When MgY2Se4 (magnesium yttrium selenide) [I-4] is calculated with LDA, the volume per atom is 30.4 A^3/atom.
When U2PtC2 (uranium platinum carbide) [I4/mmm] is calculated with LDA, the volume per atom is 14.7 A^3/atom.
When MgNdPO [R-3m] is calculated with MACE-MPA-0 (machine-learned potential), the volume per atom is 18.8 A^3/atom.
We ran SevenNet-0 (machine-learned potential) on BaMgAg2P2O8 [P-3] and found that its volume per atom is 13.1 A^3/atom.
When C14H24Ge2 [C2/m] (at p = 4 GPa) is calculated with rVV10, the volume per atom is 8.1 A^3/atom.
We ran PBEsol on the Fe-Al compound Fe5Al3 [Im-3m] ((001) biaxial strain, ε = +1%) and found that its volume per atom is 11.3 A^3/atom.
We ran rev-vdW-DF2 on MgSn5O6 (magnesium tin oxide) [P4mm] ((001) biaxial strain, ε = +1%) and found that its volume per atom is 18.1 A^3/atom.
We ran r²SCAN on NiCuCl6 (nickel copper chloride) [R-3] and found that its volume per atom is 19.8 A^3/atom.
When the Ta-Cu-Al compound TaCu6Al5 [Cmmm] ((001) biaxial strain, ε = +0.8%) is calculated with r²SCAN, the volume per atom is 13.4 A^3/atom.
When SiGeS4 [I-4] is calculated with MACE-MPA-0 (machine-learned potential), the volume per atom is 24.3 A^3/atom.
We ran PET-OMat-S (machine-learned potential) on the Mg-Sc-Pd compound Mg2ScPd9 [R-3m] (at p = 16 GPa) and found that its volume per atom is 15.7 A^3/atom.
When In3Ga5Se5S3 [P3m1] (at 2 GPa) is calculated with r2SCAN+D3(BJ), the volume per atom is 23.8 A^3/atom.
When the Mg-Ru-In compound Mg3Ru2In2 [R-3m] is calculated with HSE06, the volume per atom is 17.9 A^3/atom.
When plutonium monoantimonide (PuSb) [Fm-3m] is calculated with SevenNet-0 (machine-learned potential), the volume per atom is 30.7 A^3/atom. As measured, it has a volume of 30.15 Å³/atom (diffraction).
We ran SevenNet-0 (machine-learned potential) on Ag4NpO5 (silver neptunium oxide) [I4/m] and found that its volume per atom is 15.4 A^3/atom.
When pseudobrookite-type TiGa2O5 is calculated with SevenNet-l3i5 (machine-learned potential), the volume per atom is 11.5 A^3/atom.
When HgSn2Zn3O6 (mercury tin zinc oxide) [P4mm] is calculated with r2SCAN+rVV10, the volume per atom is 14.6 A^3/atom.
We ran r²SCAN on Bi4HgZnRb4Cs4 [C2/m] and found that its volume per atom is 54.3 A^3/atom.
We ran rVV10 on Hf6CoSe2 (hafnium cobalt selenide) [P-62m] (+1.6% uniaxial strain parallel to [1-100]) and found that its volume per atom is 19.4 A^3/atom.
We ran PET-OMat-S+D3(BJ) (machine-learned potential) on C8H6S2 [P21/c] (-0.75% uniaxial strain parallel to [001]) and found that its volume per atom is 11.6 A^3/atom. Measurements on unstrained C8H6S2 (P21/c) find a volume of 11.96 Å³/atom (173 K, diffraction).
When KInMo2O8 (potassium indium molybdenum oxide) [P-3m1] is calculated with PBEsol, the volume per atom is 17.7 A^3/atom. In the lab, KInMo2O8 (Pnma) shows a volume of 15.81 Å³/atom (diffraction).
We ran PBEsol on Ca4SbBr5 [C2/m] (-1.5% uniaxial strain along [010]) and found that its volume per atom is 32.2 A^3/atom.
When MgIn7La4Pt2Li2 [P1] is calculated with PBEsol, the volume per atom is 23.3 A^3/atom.
When Sc2Al3SiGe [P-1] (P-1 order with 100% unlike pairs) is calculated with SevenNet-l3i5 (machine-learned potential), the volume per atom is 17.6 A^3/atom.